When monoclinic Ge1 Hf2 O8 Zn2 [No. 12] is calculated with PBEsol, the formation energy is -2.41 eV per atom.

We ran PBEsol on o-Ni₄B₃ (under an applied pressure of 3 GPa) and found that its volume is 8.1 Å³ per atom. Measurements on Ni4B3 (Pnma) at ambient pressure find a volume of 8.36 Å³/atom (diffraction).

When Mn2CrS6 [C2/m] is calculated with rev-vdW-DF2, the formation energy is -0.69 eV per atom.

We ran HSE06 on scheelite-type calcium molybdate (+2.25% shear deformation between [110] and [001]) and found that its mean distance to the nearest neighbour is 1.876 Å, its shortest distance from Mo to its first shell of neighbours is 1.763 Å and its longest distance from Mo to its first shell of neighbours is 1.767 Å.

We ran PBEsol on Co2NiCu2 [C2/m] and found that its magnetic moment is 0.73 μB per atom.

We ran PBEsol on orthorhombic Li2 Pt3 Ti1 [No. 65] and found that its density of states within about 0.2 eV of the Fermi level is 0.324 states/eV per atom, its shear modulus (Hill average) is 64.93 GPa, its Young's modulus (Hill average) is 170.5 GPa, its Poisson's ratio (Hill average) is 0.313, its longitudinal speed of sound in a polycrystal is 4.250 km/s and its transverse speed of sound in a polycrystal is 2.218 km/s.

We ran PET-OMAD-S+D3(BJ) (machine-learned potential) on monoclinic Ga3 In1 Se4 Te2 [No. 8] and found that its shear modulus (Hill average) is 20.99 GPa, its Young's modulus (Hill average) is 52.51 GPa, its Poisson's ratio (Hill average) is 0.251, its longitudinal speed of sound in a polycrystal is 3.320 km/s, its transverse speed of sound in a polycrystal is 1.915 km/s and its elastic Debye temperature is 213.8 K.

When orthorhombic F2 In1 Tl1 [No. 38] is calculated with LDA, the volume is 19.1 Å³ per atom.